Simulation summary

According to PET-OMat-S (machine-learned potential), Cu2MnSiS3Te (space group No. 8) (remark: not the ground state) has a volume of 20.4 Å³/atom.
At the SOGGA level, gamma′-Ni3Al (space group Pm-3m) (+3.6% biaxial strain in the (110) plane) shows a calculated band gap of 0.00 eV. Experimentally, unstrained Ni3Al (Cu3Au type, Pm-3m) has a band gap of 0 eV (a metal, no gap).
According to DFT-PBEsol, MoW3 (space group No. 71) (-2% biaxial strain in the (010) plane) has a lowest optical phonon at the zone centre (negative if imaginary) of 145.2 cm⁻¹.
At the DFT (LDA) level, ScGe2NbO8 (space group I-4m2) shows a mean electron mass of 1.48 m_e.
At the DFT-HSE06 level, BaFeRhP2 (space group No. 119) shows a density of states within about 0.2 eV of the Fermi level of 0.251 states/eV per atom.
At the DFT-PBEsol level, WO3 (space group Pm-3m) (+3.6% biaxial strain in the (111) plane, other dimensions held) shows a lowest optical phonon at the zone centre (negative if imaginary) of -370.0 cm⁻¹.
At the DFT-PBEsol level, LuCoBN (space group No. 129) shows a volume of 10.5 Å³/atom.
According to DFT-r2SCAN, Mg2Zn3S3Te2 (space group R3m) has an energy of formation of -1.03 eV/atom.
At the optB88-vdW level, beta-Sn (space group I41/amd) (+1.5% uniaxial strain along [100], other dimensions held) (remark: without LO-TO splitting) shows a top optical phonon of 99 cm-1. In the lab, Sn (β-Sn, I41/amd) shows a highest zone-centre phonon of 126.6 cm⁻¹ (Γ5 mode, zero-pressure value of fit to pressure data, Raman spectroscopy).
At the DFT-PBEsol level, TiTa3V2N6 (space group No. 155) (on the lattice of TiTa3Nb2N6) shows a density of states within about 0.4 eV of the Fermi level of 0.385 states/eV per atom.
At the DFT-r2SCAN level, hafnon (hafnium silicate) shows a lowest optical phonon at the zone centre (negative if imaginary) of 144.4 cm⁻¹, a mean lattice thermal conductivity at 300 K of 20.16 W/(m K), a lattice thermal conductivity across the c axis at 300 K of 19.32 W/(m K), a lattice thermal conductivity along the c axis at 300 K of 21.86 W/(m K) and a mean lattice thermal conductivity at 300 K with a single isotope of each element of 20.30 W/(m K). Experiment gives HfSiO4 (I41/amd) a thermal conductivity of 13.3 W/(m K) (polycrystal, 97.6% dense, 303 K, laser flash and hot disk) and a thermal conductivity of 11 W/(m K) (polycrystal, 295 K).
At the HISS level, Cu2ZnGeTe4 (space group I-42m) (+1.5% uniaxial strain along [100], other dimensions held) shows a calculated band gap of 0.77 eV.
At the DFT-PBEsol level, Ba2SrWO6 (space group C2/m) (remark: doubtful: the cell and its end members may not have kept one structure) shows an energy of mixing from Ba3WO6 and Sr3WO6 in the C2/m structure of -58.76 meV/atom.
At the DFT-PBEsol level, Ge5Si7 (space group No. 156) shows a transverse speed of sound in a polycrystal of 3.967 km/s and an elastic Debye temperature of 473.0 K.
At the optB88-vdW level, Pd2Zn3 (space group P-3m1) (remark: doubtful: the pseudopotential, basis or grid may have caused an error) shows a lowest optical phonon at the zone centre (negative if imaginary) of 99.42 cm⁻¹.
At the DFT-PBEsol level, NaCaAlH6 (space group No. 216) shows a calculated band gap of 1.92 eV.
At the r2SCAN+D3(BJ) level, ICl3 (iodine trichloride) (space group No. 2) (remark: without LO-TO splitting) shows a top optical phonon of 340 cm-1.
According to DFT-HSE06, ScInAl2N4 (space group P-4m2) (at 7.5 GPa) has a calculated band gap of 3.33 eV.
At the PET-OMAD-S (machine-learned potential) level, MgMoCu2 (space group No. 123) (remark: without LO-TO splitting) shows a top optical phonon of 264 cm-1.
According to PBEsol+D3, CsSnP (space group No. 160) has an energy of formation of -0.39 eV/atom.
According to DFT-r2SCAN, FrNa2AsO4 (space group No. 121) (remark: without LO-TO splitting) has a top optical phonon of 788 cm-1.
At the OFR2 level, ZrNi2Si2 (space group No. 139) (remark: doubtful: it includes the strain energy of another functional's geometry) shows an energy of formation of -0.82 eV/atom.
At the PET-MAD-S 1.6 (machine-learned potential) level, orthorhombic lanthanum gallate (space group No. 62) (+1.5% shear strain between [001] and [010]) shows an energy relative to the unstrained cell of 0.816 meV/atom and a shear stress of 1.448 GPa.
At the PET-OMat-S (machine-learned potential) level, Ba2FeO2F2 (space group No. 139) (on the lattice of Sr2FeO2F2) shows a lowest optical phonon at the zone centre (negative if imaginary) of 101.9 cm⁻¹.